Computed values

ordered Cd0.25Mg0.75Te [Pmm2]
functional: revTPSS
theoretical band gap: 2.13 eV
expt.: Cd0.25Mg0.75Te (alloy, F-43m): band gap 2.8 eV (film)